| Compound | Symmetry | System | experiment | Method | Remark | Result |
|---|---|---|---|---|---|---|
| rock-salt columbium carbide | #225 | - | C44 = 150 GPa (rock salt, single crystal), Poisson's ratio = 0.22 (experiment of Brown et al. 1966), Debye temperature = 740 K (NaCl type, from elastic constants) | HSE06 | - | elastic stiffness constant C44 195.6 GPa; Voigt-Reuss-Hill Poisson ratio ν_VRH 0.219; longitudinal sound velocity vl (polycrystalline) 8.996 km/s; polycrystalline shear wave velocity 5.399 km/s; Debye temperature (elastic) 798.6 K |
| hexagonal Cu7Au | #187 | - | - | EAM (force field) | - | elastic stiffness constant C44 19.53 GPa; Voigt-Reuss-Hill Poisson ratio ν_VRH 0.390; longitudinal sound velocity vl (polycrystalline) 3.829 km/s; polycrystalline shear wave velocity 1.624 km/s; Debye temperature (elastic) 234.9 K |
| tetragonal TaNb4Mo5 | #123 | - | - | PET-OMat-S (machine-learned potential) | - | elastic stiffness constant C44 39.57 GPa; Voigt-Reuss-Hill Poisson ratio ν_VRH 0.378; longitudinal sound velocity vl (polycrystalline) 5.338 km/s; polycrystalline shear wave velocity 2.361 km/s; Debye temperature (elastic) 309.1 K |
| tetragonal Zr4NbC4 | #87 | - | - | PET-OMat-S (machine-learned potential) | - | elastic stiffness constant C44 120.6 GPa; Voigt-Reuss-Hill Poisson ratio ν_VRH 0.204; longitudinal sound velocity vl (polycrystalline) 7.395 km/s; polycrystalline shear wave velocity 4.509 km/s; Debye temperature (elastic) 614.3 K |
| rhombohedral Hf3CrN4 | #166 | - | - | SevenNet-0 (machine-learned potential) | - | elastic stiffness constant C44 87.86 GPa; Voigt-Reuss-Hill Poisson ratio ν_VRH 0.352; longitudinal sound velocity vl (polycrystalline) 5.254 km/s; polycrystalline shear wave velocity 2.510 km/s; Debye temperature (elastic) 379.2 K |
| rhombohedral B5P2AsSb2 | #160 | R3m chemical order, 12% hetero-pairs | - | PET-OMAD-S (machine-learned potential) | - | elastic stiffness constant C44 81.66 GPa; highest Γ-point phonon frequency of the simulation cell 766.3 cm⁻¹; total energy with respect to the R3m configuration with 25% unlike-atom pairs 1.574 meV per atom; Voigt-Reuss-Hill Poisson ratio ν_VRH 0.211; Vickers hardness (empirical model) 13.96 GPa; longitudinal sound velocity vl (polycrystalline) 7.092 km/s |
| tetragonal Ca6CTeCl6 | #123 | - | - | PET-OMat-S (machine-learned potential) | - | elastic stiffness constant C44 15.26 GPa; Voigt-Reuss-Hill Poisson ratio ν_VRH 0.229; longitudinal sound velocity vl (polycrystalline) 4.887 km/s; polycrystalline shear wave velocity 2.898 km/s; Debye temperature (elastic) 318.0 K |
| tetragonal MoCo3Si2 | #123 | - | - | SevenNet-l3i5 (machine-learned potential) | - | elastic stiffness constant C44 156.2 GPa; Voigt-Reuss-Hill Poisson ratio ν_VRH 0.378; longitudinal sound velocity vl (polycrystalline) 7.472 km/s; polycrystalline shear wave velocity 3.311 km/s; Debye temperature (elastic) 492.0 K |
| tetragonal Ba2Zr2O5 | #123 | - | - | PBEsol | - | elastic stiffness constant C44 61.65 GPa; Voigt-Reuss-Hill Poisson ratio ν_VRH 0.242; longitudinal sound velocity vl (polycrystalline) 5.892 km/s; polycrystalline shear wave velocity 3.437 km/s; Debye temperature (elastic) 451.4 K |
| tetragonal Ti3Ni5Al2 | #123 | - | - | SevenNet-0 (machine-learned potential) | - | elastic stiffness constant C44 42.33 GPa; Voigt-Reuss-Hill Poisson ratio ν_VRH 0.442 |
| tetragonal NbMn3Pd12 | #123 | - | - | SevenNet-0 (machine-learned potential) | - | elastic stiffness constant C44 59.52 GPa; Voigt-Reuss-Hill Poisson ratio ν_VRH 0.355; longitudinal sound velocity vl (polycrystalline) 4.114 km/s; polycrystalline shear wave velocity 1.949 km/s; Debye temperature (elastic) 262.2 K |
| trigonal BeCd5Te6 | #156 | - | - | PET-OMat-S (machine-learned potential) | - | elastic stiffness constant C44 12.49 GPa; Voigt-Reuss-Hill Poisson ratio ν_VRH 0.338; longitudinal sound velocity vl (polycrystalline) 3.163 km/s; polycrystalline shear wave velocity 1.564 km/s; Debye temperature (elastic) 161.2 K |
| MgCdZn4S6 | P3m1 | - | - | PET-OMAD-S (machine-learned potential) | - | elastic stiffness constant C44 20.90 GPa; Voigt-Reuss-Hill Poisson ratio ν_VRH 0.333; longitudinal sound velocity vl (polycrystalline) 5.104 km/s; polycrystalline shear wave velocity 2.556 km/s; Debye temperature (elastic) 311.1 K |
| Pu2O3 | P-3m1 | - | - | PET-OMat-S (machine-learned potential) | - | elastic stiffness constant C44 46.60 GPa; Voigt-Reuss-Hill Poisson ratio ν_VRH 0.359; longitudinal sound velocity vl (polycrystalline) 3.869 km/s; polycrystalline shear wave velocity 1.815 km/s; Debye temperature (elastic) 249.0 K |
| tetragonal VZrS4 | #82 | - | - | PET-OMat-S (machine-learned potential) | - | elastic stiffness constant C44 6.55 GPa; Voigt-Reuss-Hill Poisson ratio ν_VRH 0.223; longitudinal sound velocity vl (polycrystalline) 2.414 km/s; polycrystalline shear wave velocity 1.441 km/s; Debye temperature (elastic) 155.3 K |
| tetragonal NbIr8 | #139 | - | - | GFN1-xTB (tight binding) | - | elastic stiffness constant C44 98.89 GPa; Voigt-Reuss-Hill Poisson ratio ν_VRH 0.281; longitudinal sound velocity vl (polycrystalline) 4.140 km/s; polycrystalline shear wave velocity 2.286 km/s; Debye temperature (elastic) 306.7 K |
| Hf4WCN4 | I4mm | - | - | MACE-MPA-0 (machine-learned potential) | - | elastic stiffness constant C44 107.5 GPa; Voigt-Reuss-Hill Poisson ratio ν_VRH 0.300; longitudinal sound velocity vl (polycrystalline) 5.935 km/s; polycrystalline shear wave velocity 3.174 km/s; Debye temperature (elastic) 467.2 K |
| tetragonal Nb7Cr | #139 | - | - | GFN1-xTB (tight binding) | - | elastic stiffness constant C44 50.60 GPa; Voigt-Reuss-Hill Poisson ratio ν_VRH 0.349; longitudinal sound velocity vl (polycrystalline) 4.629 km/s; polycrystalline shear wave velocity 2.232 km/s; Debye temperature (elastic) 286.7 K |
| tetragonal Li4NpO5 | #87 | - | - | SevenNet-0 (machine-learned potential) | - | elastic stiffness constant C44 48.69 GPa; Voigt-Reuss-Hill Poisson ratio ν_VRH 0.264; longitudinal sound velocity vl (polycrystalline) 5.044 km/s; polycrystalline shear wave velocity 2.857 km/s; Debye temperature (elastic) 437.0 K |
| CoPd3 | P4/nmm | on the lattice of CoNi3 | - | PET-OMat-S (machine-learned potential) | - | elastic stiffness constant C44 264.1 GPa; Voigt-Reuss-Hill Poisson ratio ν_VRH 0.371; longitudinal sound velocity vl (polycrystalline) 7.833 km/s; polycrystalline shear wave velocity 3.547 km/s; Debye temperature (elastic) 538.9 K |
| trigonal Co2Ga3 | #164 | - | - | SevenNet-0 (machine-learned potential) | - | elastic stiffness constant C44 36.34 GPa; Voigt-Reuss-Hill Poisson ratio ν_VRH 0.349; longitudinal sound velocity vl (polycrystalline) 4.785 km/s; polycrystalline shear wave velocity 2.303 km/s; Debye temperature (elastic) 322.1 K |
| rhombohedral FePt3 | #166 | - | - | MACE-MPA-0 (machine-learned potential) | - | elastic stiffness constant C44 55.80 GPa; Voigt-Reuss-Hill Poisson ratio ν_VRH 0.361; longitudinal sound velocity vl (polycrystalline) 4.417 km/s; polycrystalline shear wave velocity 2.060 km/s; Debye temperature (elastic) 280.4 K |
| tetragonal Sr2PdCd | #123 | - | - | PET-MAD-S 1.6 (machine-learned potential) | - | elastic stiffness constant C44 17.35 GPa; Voigt-Reuss-Hill Poisson ratio ν_VRH 0.302; longitudinal sound velocity vl (polycrystalline) 3.212 km/s; polycrystalline shear wave velocity 1.710 km/s; Debye temperature (elastic) 185.6 K |
| tetragonal Zr3Pt4As4 | #121 | - | - | PET-OMat-S (machine-learned potential) | - | elastic stiffness constant C44 38.00 GPa; Voigt-Reuss-Hill Poisson ratio ν_VRH 0.356; longitudinal sound velocity vl (polycrystalline) 3.985 km/s; polycrystalline shear wave velocity 1.883 km/s; Debye temperature (elastic) 227.3 K |
| SO3 | R-3c | - | - | PET-MAD-S 1.6 (machine-learned potential) | - | elastic stiffness constant C44 283.4 GPa; Voigt-Reuss-Hill Poisson ratio ν_VRH 0.101; longitudinal sound velocity vl (polycrystalline) 10.82 km/s; polycrystalline shear wave velocity 7.206 km/s; Debye temperature (elastic) 1191 K |
| SrMg2Ag2 | I4/mmm | on the lattice of SrMg2Zn2 | - | PET-OMat-S (machine-learned potential) | - | elastic stiffness constant C44 21.32 GPa; Voigt-Reuss-Hill Poisson ratio ν_VRH 0.360 |
| tetragonal WPt4 | #87 | - | - | EAM (force field) | - | elastic stiffness constant C44 52.62 GPa; Voigt-Reuss-Hill Poisson ratio ν_VRH 0.420; longitudinal sound velocity vl (polycrystalline) 3.648 km/s; polycrystalline shear wave velocity 1.353 km/s; Debye temperature (elastic) 182.8 K |
| rhombohedral HgZn4S2Te3 | #160 | - | - | Stillinger-Weber (force field) | - | elastic stiffness constant C44 22.80 GPa; Voigt-Reuss-Hill Poisson ratio ν_VRH 0.344; longitudinal sound velocity vl (polycrystalline) 4.468 km/s; polycrystalline shear wave velocity 2.181 km/s; Debye temperature (elastic) 247.2 K |
| rhombohedral InAl4P4Sb | #160 | - | - | PET-OMAD-S (machine-learned potential) | - | elastic stiffness constant C44 7.93 GPa; Voigt-Reuss-Hill Poisson ratio ν_VRH 0.380; Vickers hardness (empirical model) 2.777 GPa; longitudinal sound velocity vl (polycrystalline) 5.298 km/s; polycrystalline shear wave velocity 2.329 km/s; Debye temperature (elastic) 275.5 K |
| tetragonal Sc4ZrZn5 | #123 | - | - | PET-OMAD-S (machine-learned potential) | - | elastic stiffness constant C44 65.34 GPa; Voigt-Reuss-Hill Poisson ratio ν_VRH 0.285; longitudinal sound velocity vl (polycrystalline) 4.936 km/s; polycrystalline shear wave velocity 2.705 km/s; Debye temperature (elastic) 343.2 K |
| rhombohedral Hf5Ga2N3 | #166 | - | - | PET-MAD-S 1.6 (machine-learned potential) | - | elastic stiffness constant C44 129.9 GPa; Voigt-Reuss-Hill Poisson ratio ν_VRH 0.227; longitudinal sound velocity vl (polycrystalline) 5.110 km/s; polycrystalline shear wave velocity 3.035 km/s; Debye temperature (elastic) 408.8 K |
| tetragonal CrFe5Cu2 | #139 | - | - | r2SCAN | doubtful | elastic stiffness constant C44 77.64 GPa; highest spin moment of any atom 3.103 Bohr magnetons |